DFT results

1. CN3Nb2Ta2 (space group P-6m2), +1.6% biaxial (0001) strain at constant perpendicular cell length: GGA-PBE mean distance to the nearest neighbour 2.230 Å, shortest distance from Ta to its first shell of neighbours 2.203 Å, longest distance from Ta to its first shell of neighbours 2.299 Å
2. AlN3ScY (space group I4mm): PET-MAD-S 1.6+D3(BJ) (machine-learned potential) (remark: without LO-TO splitting) highest zone-center phonon 778 cm⁻¹
3. AlBN2 (space group C2/m): HSE06@PBE calculated smallest direct gap 4.397 eV
4. CMo3NTa (space group Cm), +2.25% equibiaxial strain in (001): SCAN density of states within about 0.2 eV of the Fermi level 0.591 states/eV per atom
5. hcp zinc: GGA-PBEsol lattice constant a 2.636 Å, lattice constant c 4.671 Å, density 7.723 g/cm³, mean distance to the nearest neighbour 2.636 Å; vs measured: a = 2.664, c = 4.945 Å (hcp), density 7.133 g/cm³ (hexagonal, 293 K)
6. GaAlAsSb (space group R3m), +1% biaxial strain in the (10-10) plane: GGA-PBEsol energy relative to the unstrained cell 1.859 meV/atom, mean in-plane stress, positive in tension 1.213 GPa
7. molybdenum monocarbide (MoC) (space group Fm-3m), at the lattice parameters of VC: r²SCAN (remark: doubtful) mean Fermi velocity 7.261 10⁵ m/s
8. ScV (space group R-3m): r²SCAN (remark: doubtful) density of states at the Fermi level 1.251 states/eV per atom, mean Fermi velocity 3.430 10⁵ m/s
9. Ge2NdZn2 (space group I4/mmm), at 0.5 GPa: GGA-PBE volume 19.6 Å³ per atom
10. strontium orthoplumbate (Sr2PbO4) (space group Pbam), uniaxially strained by +1.5% along [100]: GGA-PBEsol volume 15.6 Å³ per atom; vs measured: unstrained Sr2PbO4 (Pbam): volume 15.47 Å³/atom (diffraction)
11. C3TaWZr (space group P-3m1), uniaxially strained by -1.6% along [1-100]: PET-MAD-S 1.6 (machine-learned potential) volume 11.3 Å³ per atom
12. α-cristobalite GeO2 (space group P41212), +2.4% biaxial strain in the (001) plane, other dimensions held: GGA-PBEsol lowest optical phonon at the zone centre (negative if imaginary) 64.93 cm⁻¹
13. B4CoFe3 (space group Pm): r2SCAN+rVV10 magnetic moment 0.67 μB per atom
14. Lu2VCrO6 (space group P4/mmm): GGA-PBEsol magnetic moment 0.42 μB per atom
15. alpha-titanium (space group P6_3/mmc), at 16 GPa: GGA-PBEsol volume 14.9 Å³ per atom; vs measured: Ti (P63/mmc) at ambient pressure: volume 17.64 Å³/atom (diffraction)
16. Pb2TiRuO6 (space group P4/mmm): GGA-PBEsol density of states within about 0.2 eV of the Fermi level 0.371 states/eV per atom, spin polarisation near the Fermi level 20.28 %, largest spin moment on one atom 0.486 μB
17. LuMo2V (space group P2/m), at the lattice parameters of ScVMo2: GGA-PBEsol calculated band gap 0.00 eV
18. GeO8Si2Sn (space group P3), at 2 GPa: GGA-PBEsol electron effective mass 0.55 electron masses
19. ZnNaAgSnSe4 (space group C2), at 2 GPa: r²SCAN calculated smallest direct gap 1.236 eV
20. thortveitite-type Mg2As2O7 (space group C2/m), +2% biaxial strain in the (001) plane, other dimensions held: PBE0@PBE calculated band gap 5.48 eV
21. wurtzite magnesium sulfide (space group P6_3mc): PBE0@PBE calculated band gap 5.19 eV
22. HfN2Zr (space group P4/mmm): r²SCAN lowest optical phonon at the zone centre (negative if imaginary) 175.6 cm⁻¹
23. HfS3 (space group P21/m): HSE06@PBE calculated band gap 2.00 eV; vs measured: band gap 1.95 eV
24. BaBiNaO6Zr (space group F-43m): DFT-LDA density 6.565 g/cm³, mean distance to the nearest neighbour 2.230 Å, lattice constant a 8.258 Å, mean distance from the Bi site to its 6 nearest neighbours 2.074 Å
25. HfTa2NbO8 (space group Imm2): MACE-MPA-0 (machine-learned potential) lowest optical phonon at the zone centre (negative if imaginary) 60.83 cm⁻¹
26. SnGeSSe (space group Pm), +3% biaxial strain in the (001) plane, other dimensions held: r2SCAN+rVV10 calculated smallest direct gap 1.246 eV
27. AlGaN2 (space group P3m1): GGA-PBEsol electron effective mass 0.24 electron masses
28. CsCl-type CoGa, uniaxially strained by -2.4% along [110]: AM05 volume 11.4 Å³ per atom; vs measured: unstrained CoGa (Pm-3m): volume 11.98 Å³/atom (diffraction)
29. LiAuTa2O6 (space group R3): r2SCAN0 calculated band gap 3.85 eV
30. Cd4LaNi2 (space group P4_2/mnm): GGA-PBE magnetic moment 0.00 μB per atom
31. Cr2HfN3 (space group I4/mmm): GGA-PBEsol (remark: doubtful) largest spin moment on one atom 2.553 μB
32. CdGa4MgO8 (space group F-43m): WC volume 11.0 Å³ per atom